crystal & space group & case & functional & remark & result & experiment \\
\hline
PbHgS2 & P3m1 & - & hybrid DFT (HSE06) & - & theoretical minimum vertical band gap 1.667 eV & - \\
PbCdSe2 & P-6m2 & - & DFT-PBE & doubtful & D(E) averaged from about 0.2 eV below to about 0.2 eV above EF 0.269 states/eV per atom & - \\
cadmium tin nitride & No. 115 & - & PBE+D3 & - & enthalpy of formation 0.24 eV per atom & - \\
Pt2S2SeTe & No. 12 & +1% uniaxial strain along [010], other dimensions held & rev-vdW-DF2 & - & theoretical energy band gap 0.00 eV & - \\
Pt2GeSi & No. 51 & +2% biaxial strain in the (001) plane, other dimensions held & DFT (r2SCAN) & doubtful & E(ε) − E(0) 12.51 meV/atom & - \\
SrCa2F6 & No. 139 & - & PET-MAD-S 1.6 (machine-learned potential) & - & enthalpy of formation -4.26 eV per atom & - \\
MoTiC2 & No. 164 & - & DFT-PBEsol & - & average volume per atom 10.5 A^3/atom & - \\
CsSrBr3 & Pnma & - & DFT-PBE & - & average volume per atom 42.4 A^3/atom & - \\
RuCo5Cu & No. 187 & - & SevenNet-l3i5 (machine-learned potential) & - & lowest q = 0 optical phonon frequency ν_opt (minus sign if imaginary) 30.10 1/cm & - \\
GaAlO3 & R3c & +1% uniaxial strain along [1-100], other dimensions held & hybrid DFT (HSE06) & - & theoretical minimum vertical band gap 5.747 eV & GaAlO3 (alloy, R-3c): band gap 6.45 eV (film, XPS energy-loss onset) \\
GeBi3SbS7 & P3m1 & - & rev-vdW-DF2 & - & orientationally averaged effective hole mass (harmonic average) 0.403 m₀ & - \\
Ge2InBiTe5 & P-3m1 & - & SevenNet-l3i5 (machine-learned potential) & doubtful: it includes the strain energy of another functional's geometry & enthalpy of formation -0.17 eV per atom & - \\
Ti2MoAlC2 & No. 186 & -2% biaxial strain in the (11-20) plane & DFT-PBE & - & theoretical energy band gap 0.00 eV & - \\
Pb6SeTe5 & P2/m & +4.5% shear strain between [100] and [001] & DFT-PBE & - & orientationally averaged effective hole mass (harmonic average) 0.115 m₀; E(ε) − E(0) 8.811 meV/atom; shear stress component 1.845 GPa & - \\
Mn2SiTeO7 & No. 8 & -0.8% biaxial strain in the (001) plane & PET-OMat-S (machine-learned potential) & - & E(ε) − E(0) 0.828 meV/atom; average in-plane stress (tensile positive) -1.351 GPa & - \\
GdNi & No. 63 & - & DFT-PBE & - & maximum distance from Gd to its first-shell neighbors 3.003 Å & - \\
InGaTe2 & - & nanosheet & PET-OMat-S (machine-learned potential) & - & mean 2D Young's modulus 43.69 N/m & - \\
AuInSe2 & No. 156 & - & DFT-PBEsol & - & crystallographic density Dx 7.082 g/cm³; nearest-neighbor distance averaged over all atoms 2.577 Å; cell parameter a 4.296 Å; cell length c 6.890 Å; average distance from the Se site to its 4 nearest neighbors 2.639 Å & - \\
C16 Zr2Fe & - & +1.5% uniaxial strain along [100] & DFT (r2SCAN) & without LO-TO splitting & highest phonon wavenumber at q = 0 (without LO–TO splitting) 252 1/cm & - \\
BiSbSeTe2 & No. 44 & - & PBE+D3 & - & D(E) averaged from about 0.2 eV below to about 0.2 eV above EF 0.635 states/eV per atom & - \\
TaNb3C4 & No. 47 & +3% uniaxial strain along [001] & DFT (r2SCAN) & - & D(E) averaged from about 0.2 eV below to about 0.2 eV above EF 0.336 states/eV per atom; E(ε) − E(0) 13.63 meV/atom; longitudinal stress in uniaxial tension (+) or compression (−) 13.00 GPa & - \\
AgBiPI & No. 160 & - & DFT (r2SCAN) & - & average volume per atom 27.4 A^3/atom & - \\
LaNi3Ga2 & No. 189 & - & DFT-PBE & - & highest spin moment of any atom 0.000 Bohr magnetons & - \\
NaLiBa6N2 & No. 187 & +2% biaxial strain in the (0001) plane & PW91 & - & theoretical energy band gap 0.00 eV & - \\